DFT results

* Ta$_{2}$NbW$_{2}$C$_{5}$ (R$\bar{3}$m, rhombohedral): PET-MAD-S 1.6 (machine-learned potential) (remark: without LO-TO splitting) top optical phonon 657 cm⁻¹
* WO$_{3}$ (tungsten(VI) oxide) (Pm$\bar{3}$m, cubic), uniaxial strain ε = +2.4% along [111]: DFT-PBE (remark: without LO-TO splitting) top optical phonon 569 cm⁻¹
* KCu$_{4}$In$_{6}$ (P$\bar{6}$m2, hexagonal): PET-OMAD-S (machine-learned potential) (remark: without LO-TO splitting) top optical phonon 174 cm⁻¹
* SnCdSeTe (R3m, rhombohedral): rVV10 (remark: without LO-TO splitting) top optical phonon 124 cm⁻¹
* ScPb$_{2}$TaO$_{6}$ (Amm2, orthorhombic): DFT-PBE (remark: without LO-TO splitting) top optical phonon 717 cm⁻¹ [measured: ScPb2TaO6 (Fm-3m): highest zone-centre phonon = 830 cm⁻¹ (Raman scattering)]
* TaNb$_{3}$N$_{4}$ (Pm, monoclinic): DFT-PBE (remark: without LO-TO splitting) top optical phonon 604 cm⁻¹
* In$_{2}$AlN$_{2}$As (P3m1, trigonal): DFT-PBE (remark: without LO-TO splitting) top optical phonon 575 cm⁻¹
* low quartz (silica): BKS (force field) (remark: without LO-TO splitting) top optical phonon 1228 cm⁻¹ [measured: highest zone-centre phonon = 1157 cm⁻¹ (1.5 K, infrared reflectivity fit)]
* CdCuS$_{2}$ (P3m1, trigonal): DFT-PBEsol (remark: without LO-TO splitting) top optical phonon 319 cm⁻¹
* Pb$_{2}$Sn$_{2}$SeTe$_{3}$ (Pmmm, orthorhombic): MACE-MPA-0 (machine-learned potential) (remark: without LO-TO splitting) top optical phonon 124 cm⁻¹
* InGa$_{3}$P$_{4}$ (Amm2, orthorhombic), at the lattice parameters of InGa$_{3}$As$_{4}$: SevenNet-0 (machine-learned potential) (remark: without LO-TO splitting) top optical phonon 297 cm⁻¹
* MnPt (platinum manganese) (Pm$\bar{3}$m, cubic): DFT-r2SCAN (remark: not the ground state; without LO-TO splitting) top optical phonon 204 cm⁻¹
* Hg$_{3}$S$_{2}$Se (I$\bar{4}$m2, tetragonal): Stillinger-Weber (force field) (remark: without LO-TO splitting) top optical phonon 343 cm⁻¹
* NbMoCN (P3m1, trigonal): PET-MAD-S 1.6 (machine-learned potential) (remark: without LO-TO splitting) top optical phonon 628 cm⁻¹
* Sn$_{2}$Si$_{2}$SO$_{7}$ (Cm, monoclinic): SevenNet-l3i5 (machine-learned potential) (remark: without LO-TO splitting) top optical phonon 997 cm⁻¹
* CsLi$_{3}$O$_{2}$ (P$\bar{3}$m1, trigonal): DFT-PBE (remark: without LO-TO splitting) top optical phonon 858 cm⁻¹
* delta-niobium nitride: SevenNet-l3i5 (machine-learned potential) (remark: without LO-TO splitting) top optical phonon 372 cm⁻¹
* MgCdSn2S4 (Amm2): MACE-MPA-0 (machine-learned potential) (remark: without LO-TO splitting) top optical phonon 295 cm⁻¹
* GeSiO$_{4}$ (Cmmm, orthorhombic), uniaxial strain ε = -1% along [001]: DFT-PBEsol (remark: without LO-TO splitting) top optical phonon 882 cm⁻¹
* PbSnZr2O6 (P4/mmm): DFT-PBEsol (remark: without LO-TO splitting) top optical phonon 755 cm⁻¹
* B3 aluminum arsenide, shear strain of +2.25% between the [110] and [001] directions: DFT-PBEsol (remark: without LO-TO splitting) top optical phonon 356 cm⁻¹ [measured: unstrained AlAs (zinc blende, F-43m): highest zone-centre phonon = 363 cm⁻¹ (Raman)]
* magnesite (magnesium carbonate) (R$\bar{3}$c, rhombohedral), under biaxial strain of +1% in the (0001) plane: optB88-vdW (remark: without LO-TO splitting) top optical phonon 1399 cm⁻¹ [measured: unstrained MgCO3 (R-3c): highest zone-centre phonon = 1446 cm⁻¹ (single crystal, Raman)]
* Sc2YN3 (C2/m): SevenNet-0 (machine-learned potential) (remark: without LO-TO splitting) top optical phonon 654 cm⁻¹
* ScGaAl$_{2}$N$_{4}$ (P3m1, trigonal): DFT-r2SCAN (remark: without LO-TO splitting) top optical phonon 797 cm⁻¹